AlWO4 (C2/m): calculated and measured properties

Volume. Calculations give 9.931 Å³/atom with PET-OMAD-S (machine-learned potential), 9.91 Å³/atom with r2SCAN+U, 9.9 Å³/atom with r2SCAN, 9.84 Å³/atom with HSE06, 9.808 Å³/atom with PET-OMAD-S+D3(BJ) (machine-learned potential), 9.842 Å³/atom with PET-MAD-S 1.6+D3(BJ) (machine-learned potential), 9.672 Å³/atom with LDA, 10.17 Å³/atom with PBE, 9.997 Å³/atom with TM, 9.944 Å³/atom with PBEsol, 9.81 Å³/atom with r2SCANh, 9.901 Å³/atom with SOGGA, 9.722 Å³/atom with HISS and 10.2 Å³/atom with GAM. In the lab it is 9.78 Å³/atom (diffraction).

Density. Calculations give 7.48 g/cm³ with PBE, 7.73 g/cm³ with r2SCAN+rVV10, 7.67 g/cm³ with r2SCAN+U, 7.72 g/cm³ with r2SCAN+U+rVV10, 7.73 g/cm³ with r2SCAN+D4, 6.6 g/cm³ with r2SCANh, 7.69 g/cm³ with r2SCAN and 7.73 g/cm³ with HSE06. In the lab it is 7.69 g/cm³ (single crystal).